Simulation summary

DFT-PBEsol gives Pt₃Al intermetallic [Pm3̄m] (-1.5% uniaxial strain along [111]) a density of states within about 0.2 eV of the Fermi energy of 0.647 states/eV per atom, a mean carrier speed at the Fermi energy of 3.886 10⁵ m/s, an E(ε) − E(0) of 3.496 meV atom⁻¹ and a uniaxial stress (tension positive) of -5.183 GPa.

hybrid DFT (HSE06) gives B₄PAsSb₂ [Pmm2] (at 6 GPa) a cell volume per atom of 14.5 A^3/atom.

MACE-MPA-0 (machine-learned potential) gives hcp Cd [P6₃/mmc] a cell volume per atom of 23.0 A^3/atom. When it is measured, the volume is 21.59 Å³/atom (diffraction).

rVV10 predicts that SnSb₂Te₄ [R3̄m] (+2.4% biaxial strain in the (0001) plane, other dimensions held) (remark: without LO-TO splitting) has a highest optical phonon frequency at Γ of 144 cm^-1. Measurements on unstrained SnSb2Te4 (rhombohedral septuple-layer, R-3m) find a highest zone-centre phonon of 162.4 cm⁻¹ (single crystal, 300 K, Raman).

BEEF-vdW gives Cu₂GeSTe₂ [Imm2] (+3% uniaxial strain along [001]) a density of states within about 0.2 eV of the Fermi energy of 0.310 states/eV per atom, an E(ε) − E(0) of 2.077 meV atom⁻¹ and a uniaxial stress (tension positive) of 0.933 GPa.

PET-OMat-S (machine-learned potential) gives Al₂B₂AsP₃ [Pm] a polycrystalline longitudinal sound velocity of 7.870 km s⁻¹, a vt (polycrystal) of 4.574 km s⁻¹ and a θD from the mean sound velocity of 592.9 K.

PET-OMat-S (machine-learned potential) gives ordered Mo₀.₅W₀.₅Ge₂ [Cmmm] a lowest zone-center optical phonon frequency (negative if imaginary) of 120.3 cm^-1.

r2SCAN+rVV10 gives FePdCu2 [P4mm] a total magnetic moment per atom of 0.82 Bohr magnetons per atom.

DFT-PBEsol gives CaYPd₄In₂ intermetallic [P6̄m2] an incompressibility of 93 GPa.

DFT (r2SCAN) predicts that TaTiSiC₃ [P3m1] has a cell volume per atom of 12.6 A^3/atom.

HSE03 gives C54 TiGe₂ (+1% biaxial strain in the (001) plane, other dimensions held) a density of states within about 0.2 eV of the Fermi energy of 0.296 states/eV per atom, an E(ε) − E(0) of 2.209 meV atom⁻¹ and an average of the two in-plane principal stresses (tension taken as positive) of 2.271 GPa.

PET-MAD-S 1.6 (machine-learned potential) gives the indium gallium scandium nitride InGa₅ScN₇ [R3m] a lowest zone-center optical phonon frequency (negative if imaginary) of 47.79 cm^-1.